DFT results

## Zr$_4$AsSe$_5$ (C2/m), ε$_{biax}$ = -1.2% in the (001) plane
r²SCAN results
volume: 23.4 Å³/atom

## Fe$_3$AlInSi$_3$ (P$\bar{1}$), biaxially strained by +2% in the (001) plane, cell otherwise fixed
GGA-PBEsol results
mean in-plane stress, positive in tension: 7.384 GPa

## BaCaTaNbO$_6$ (F$\bar{4}$3m)
GGA-PBEsol results
density of states within about 0.2 eV of the Fermi level: 0.254 states/eV per atom

## Cu3RuF7 (Cm, No. 8)
SevenNet-l3i5 (machine-learned potential) results
bulk modulus: 18 GPa

## copper(II) molybdate-III
r²SCAN results
largest spin moment on one atom: 0.666 μB

## Be2SnGeAs4 (I-4)
r²SCAN results
computed smallest direct gap: 1.223 eV

## NbOs3 (Pm-3m)
r²SCAN results
density of states within about 0.2 eV of the Fermi level: 0.997 states/eV per atom
mean Fermi velocity: 5.119 10⁵ m/s
shear modulus (Hill average): 180.1 GPa
Young's modulus (Hill average): 460.1 GPa
elastic constant C12: 255.4 GPa
elastic constant C44: 218.8 GPa

## C$_{14}$H$_{12}$Cl$_6$Si$_2$ (P$\bar{1}$), 0.5 GPa
r2SCAN+D3(BJ) results
volume: 12.6 Å³/atom
experimental value: C14H12Cl6Si2 (P-1) at ambient pressure: volume 13.78 Å³/atom (293 K, diffraction)

## TiCo$_4$Cu (F$\bar{4}$3m)
r²SCAN results
remark: doubtful
volume: 12.0 Å³/atom

## Cs$_2$Ge$_2$Se$_5$ (P2$_1$/c)
HSE results
mean electron mass: 0.44 m_e

## TiCu3Al8 (C222), at 12 GPa
r²SCAN results
density of states within about 0.4 eV of the Fermi level: 0.343 states/eV per atom

## L10 FeNi, 4 GPa
GGA-PBEsol results
net moment: 1.54 μB/atom
experimental value: Fe0.5Ni0.5 (alloy, Fm-3m) at ambient pressure: saturation moment per atom 1.69 μB (experimental value quoted from Swartzendruber et al.)

## Sc$_4$AsSb$_2$Bi (P2/m), 0.5 GPa
GGA-PBEsol results
volume: 23.6 Å³/atom

## Pb$_7$S$_5$Se$_2$ (R$\bar{3}$m), 2 GPa
r²SCAN results
computed band gap: 0.54 eV

## Sr$_2$HfZrP$_4$ (P$\bar{1}$)
MACE-MPA-0 (machine-learned potential) results
transverse speed of sound in a polycrystal: 3.091 km/s
elastic Debye temperature: 358.9 K

## CaSnC$_2$O$_6$ (R$\bar{3}$), ε$_{biax}$ = -1.5% in the (0001) plane
QSGW results
computed band gap: 6.49 eV

## In$_3$Ga$_3$PSb$_5$ (Pmm2)
GGA-PBEsol results
volume: 23.7 Å³/atom

## Au$_4$CoSn$_2$S$_7$ (C2)
HSE results
remark: not the ground state
energy of formation: -0.31 eV/atom

## ZrAu2Al (Fm-3m)
TM results
density of states within about 0.2 eV of the Fermi level: 0.349 states/eV per atom

## Pb$_3$S$_2$Te (P$\bar{3}$m1), P3m1 ordering, 33% unlike pairs
HSE results
computed band gap: 0.92 eV

## HgSiS (P3m1)
HSE results
computed smallest direct gap: 1.341 eV

## Rb2Ag2ZrSe4 (C222), at 1 GPa
PET-OMAD-S (machine-learned potential) results
volume: 27.8 Å³/atom

## Zr$_2$TiS$_4$Se$_2$ (P3m1)
r2SCANh results
computed smallest direct gap: 0.826 eV

## Sr$_2$MgGa$_2$As$_4$ (C2/m), [100]–[010] shear strain: +3%
MACE-MPA-0 (machine-learned potential) results
energy relative to the unstrained cell: 1.331 meV/atom
shear stress: 0.586 GPa

## TiNi2Ga (P4/mmm)
BEEF-vdW results
energy of formation: -0.42 eV/atom
experimental value: TiNi2Ga (Fm-3m): formation enthalpy -170 kJ/mol (298 K, direct reaction calorimetry)

## Zr3Pd (Pm-3n)
r²SCAN results
density: 7.700 g/cm³
mean distance to the nearest neighbour: 2.817 Å
lattice constant a: 5.473 Å
mean distance from the Zr site to its 14 nearest neighbours: 3.180 Å

## ScPd$_2$ (Fd$\bar{3}$m)
r²SCAN results
remark: doubtful: two programs disagree under PBEsol
energy of formation: -0.70 eV/atom

## Sc$_5$SbTe$_4$ (Immm)
r²SCAN results
density: 5.582 g/cm³
mean distance to the nearest neighbour: 2.925 Å
lattice constant a: 4.159 Å
lattice constant b: 5.886 Å
lattice constant c: 20.83 Å
mean distance from the Sb site to its 6 nearest neighbours: 2.903 Å

## Co$_2$NiCu (P2$_1$/m)
HSE results
computed band gap: 0.00 eV

## IrRh3Al12 (Imm2)
DFT-LDA results
remark: doubtful: it includes the strain energy of another functional's geometry
energy of formation: -0.65 eV/atom

## Mg4RhHg2Ag (R-3m)
SCAN+rVV10 results
density of states within about 0.2 eV of the Fermi level: 0.314 states/eV per atom

## TiZr$_2$S$_5$Se (Cm)
DFT-LDA results
computed smallest direct gap: 0.551 eV